Calculated properties

Within r²SCAN+SOC, the copper tin silicide Cu₈SnSi [P4/m] is found to have a volume per atom of 12.5 Å^3/atom.
anatase-type zirconium(IV) oxide (under 8 GPa) was studied in PBEsol, where its lowest optical phonon frequency at Γ (imaginary shown as negative) equals 95.93 cm^-1.
ZrSn₂S₃Se₃ [P3m1] (ε = +1.5% along [112̄0], all other strain components zero) was studied in LDA, where its elastic strain energy equals 1.856 meV/atom and its σ_uniaxial (tensile > 0) equals 1.783 GPa.
Pb₃ZnS₂Se₂ [R3m] was studied in SevenNet-0 (machine-learned potential), where its lowest optical phonon frequency at Γ (imaginary shown as negative) equals -32.62 cm^-1.
Within PBEsol, Li₂HF [C2/m] is found to have an electron effective mass of 0.70 m_e.
Within SCAN+rVV10, magnesium orthogermanate [Cmc2₁] is found to have a volume per atom of 9.3 Å^3/atom. Measurements on Mg2GeO4 (Fd-3m) find a volume of 10.01 Å³/atom (diffraction).
Within MACE-MPA-0 (machine-learned potential), Pt₂Cu₃ intermetallic [R3̄m] is found to have a lowest optical phonon frequency at Γ (imaginary shown as negative) of 44.78 cm^-1.
Within HSE06+BSE, TeSeO4 [Ima2] is found to have a binding energy of the first direct exciton of 0.573 eV, a lowest bright exciton energy of 3.889 eV and a refractive index at 589 nm including excitonic effects of 2.297.
Within HSE06, Sn₂PtS₃Se₃ [Cm] (biaxially strained by +2% in the (001) plane) is found to have a computed band-gap energy of 1.44 eV.
Within HSE06, Ga3AsSb2 [P3m1] (remark: doubtful: it includes the strain energy of another functional's geometry) is found to have a formation energy from the elements of -0.29 eV per atom.
Within r2SCAN, ZrNb₂Pt intermetallic [P4₂/mmc] is found to have a formation energy from the elements of -0.52 eV per atom.
the lead zinc tin telluride Pb₂ZnSnTe₄ [R3̄m] (in the unit cell of Pb₂CdSnTe₄) was studied in HSE06 (remark: doubtful), where its computed band-gap energy equals 0.23 eV.